HSEsol run on BaFe2TiO6 [R3], -1% uniaxial strain along [0001] finished: calculated band gap = 3.13 eV
DFT (PBE) run on TaNb3C3 [R3m, no. 160] finished: density of states within about 0.2 eV of the Fermi level = 0.350 states/eV per atom
vdW-DF-C09 run on GeSSe, 2D sheet (remark: doubtful) finished: ionization energy = 5.65 eV
PET-OMat-S (machine-learned potential) run on RhCuAl4 [P4/mmm, no. 123], 2.5 GPa finished: volume = 16.3 Å³/atom
revPBE run on SnSi5Ge6 [Pmm2, no. 25] (remark: doubtful: it includes the strain energy of another functional's geometry) finished: formation energy = 0.08 eV/atom
DFT (PBEsol) run on VNiGeSi [Pmn21, no. 31] finished: volume = 12.6 Å³/atom
MACE-MPA-0 (machine-learned potential) run on ScAu2 [I4/mmm, no. 139] finished: formation energy = -0.82 eV/atom; vs expt.: formation enthalpy -250.2 kJ/mol (high-temperature direct synthesis calorimetry)
PBE+D3(BJ) run on TaReS3Te [P3m1, no. 156] finished: formation energy = -0.68 eV/atom
DFT (PBEsol) run on corundum-type In2O3 finished: lattice constant a = 5.518 Å, lattice constant c = 14.55 Å, density = 7.210 g/cm³, mean distance to the nearest neighbour = 2.133 Å; vs expt.: a = 5.478, c = 14.51 Å (rhombohedral), density 7.3115 g/cm³ (α, corundum)
DFT (PBE) run on orthorhombic KNbO3 finished: static dielectric constant = 332.8; vs expt.: static permittivity 700 (293 K, approximate value)
DFT (PBE) run on cubic LaAlO3, +1.5% uniaxial strain parallel to [110] finished: mean electron effective mass = 0.57 m_e
DFT (PBE) run on Ba3SeTe2 [P3m1, no. 156], 31% unlike-species pairs, P3m1 ordering finished: mean electron effective mass = 0.53 m_e